First-principles data

Formula; Symmetry; Case; Functional; Remark; Result; expt.
post-perovskite MgGeO3; Cmcm, no. 63; -2% equibiaxial strain in (010); SCAN; -; "elastic strain energy 12.72 meV per atom; avg. in-plane stress (+ = tension) -10.91 GPa"; -
tetragonal erbium scandium indium oxide Er2ScInO; P4/mmm, no. 123; -; HSEsol; -; net magnetization 1.23 Bohr magnetons per atom; -
Zr3SeTe5; P3m1; -; LDA (VWN); -; density of states within about 0.2 eV of the Fermi energy 0.301 states/eV per atom; -
KRbMg2As2; P4mm; -; r2SCAN+D3(BJ); doubtful: it includes the strain energy of another functional's geometry; E_f -0.85 eV per atom; -
Cd2ZnSeTe2; Cm; -; Stillinger-Weber (force field); -; bulk modulus B_0 51 GPa; -
cubic titanium germanide Ti3Ge; Pm-3n, no. 223; -; SevenNet-l3i5 (machine-learned potential); -; E_f -0.53 eV per atom; -
Al3GaP2As2; Pmm2; -; r2SCAN; -; bulk modulus B_0 83 GPa; -
monoclinic strontium scandium niobium oxide Sr2ScNbO6; C2/m, no. 12; -; HSE06; -; mean atomic volume 13.1 Å³ per atom; -
rhombohedral titanium nickel silicide TiNiSi4; R-3m, no. 166; uniaxial strain ∥ [11-20]: +1.5%; PBEsol; -; minimum optical phonon frequency ω_min at the Γ point (imaginary modes negative) 149.2 cm^-1; -
orthorhombic As2 B5 N3; Imm2, no. 44; -; r2SCAN; -; E_f -0.27 eV per atom; -
orthorhombic indium aluminum oxide InAlO3; Pmn2_1, no. 31; -; PBEsol; -; computed energy band gap 1.44 eV; -
rhombohedral Se6 Te1 Zn7; R3m, no. 160; -; PBEsol; -; Debye temperature from elastic constants 265.0 K; -
ThSe2Cl2; C2/m; -; rev-vdW-DF2; -; mean atomic volume 29.1 Å³ per atom; -
monoclinic Bi1 I1 S1; C2/m, no. 12; -; GLLB-SC; -; computed energy band gap 2.87 eV; Bi1 I1 S1 (Pnma): band gap 1.56 eV (experimental value quoted from Springer Materials)
CsNa2BiF6; R3; -; r2SCAN+rVV10; -; E_f -2.86 eV per atom; -
Ba2Mg2P2O; I4/mmm; -; AM05; doubtful; harmonic mean of the directional hole effective masses 0.545 mₑ; -
TiO2(B); C2/m, no. 12; uniaxial [001] strain of +1.5%, laterally clamped; r2SCAN; -; "minimum optical phonon frequency ω_min at the Γ point (imaginary modes negative) 130.1 cm^-1; orientationally averaged electronic relative permittivity ε_r,∞ 5.525; mean long-wavelength refractive index 2.350"; "unstrained TiO2 (anatase, I41/amd): refractive index 2.5 (visible light, approximate average value); unstrained TiO2 (rutile, P42/mnm): electronic permittivity 7.37 (weighted mean over directions)"
tetragonal platinum silicide Pt2Si; I4/mmm, no. 139; -; PBEsol; -; "density of states within about 0.2 eV of the Fermi energy 0.250 states/eV per atom; average v_F 10.47 10⁵ m/s; orientationally averaged unscreened plasma frequency 7.283 eV; ħω_p,ab 6.086 eV; ħω_p,c 9.223 eV; (ρλ)_avg over directions 10.67 10⁻¹⁶ Ω m²"; -
cubic strontium zirconium fluoride SrZrF6; Fm-3m, no. 225; -; r2SCAN; -; computed energy band gap 7.80 eV; -
Zn3Se2Te; Imm2; -; AM05; doubtful; "orientationally averaged electronic relative permittivity ε_r,∞ 7.971; mean long-wavelength refractive index 2.823"; -
MgScZr; P4/nmm; -; r2SCAN; -; c-axis resistivity–mean free path product 51.62 10⁻¹⁶ Ω m²; -
orthorhombic WRuIrRh intermetallic; F222, no. 22; -; OFR2; -; computed energy band gap 0.00 eV; -
orthorhombic Al1 Bi1 In1 Sb1; Pmm2, no. 25; -; vdW-DF2; without LO-TO splitting; highest phonon wavenumber at q = 0 (without LO–TO splitting) 259 cm^-1; -
ZnIn3AsSe4; P1; -; r2SCAN+D4; -; mean atomic volume 27.5 Å³ per atom; -
hexagonal aluminum indium phosphide Al2InP3; P6_322, no. 182; -; GFN1-xTB (tight binding); -; minimum optical phonon frequency ω_min at the Γ point (imaginary modes negative) 79.18 cm^-1; -
Sc2RuNi; P4/mmm; at 10 GPa; WC; -; density of states within about 0.2 eV of the Fermi energy 0.406 states/eV per atom; -
hexagonal potassium rubidium sulfide KRbS; P6_3/mmc, no. 194; -; MACE-MPA-0 (machine-learned potential); -; mean atomic volume 32.4 Å³ per atom; -
rhombohedral yttrium rhodium hydride YRhH6; R-3m, no. 166; -; r2SCAN; -; E_f -0.46 eV per atom; -
tetragonal copper scandium selenide CuScSe2; P4/mmm, no. 123; -; PBEsol; -; minimum optical phonon frequency ω_min at the Γ point (imaginary modes negative) -88.68 cm^-1; -
rhombohedral magnesium scandium tantalum oxide Mg2ScTaO6; R3, no. 146; -0.75% equibiaxial strain in (0001); PBEsol; -; "elastic strain energy 1.354 meV per atom; avg. in-plane stress (+ = tension) -2.661 GPa"; -
Rh2ZnIn; P4/mmm; -; PET-OMat-S (machine-learned potential); -; mean atomic volume 15.3 Å³ per atom; -
tetragonal As1 Ga3 N2; I-4m2, no. 119; -; optB88-vdW; -; mean atomic volume 15.4 Å³ per atom; -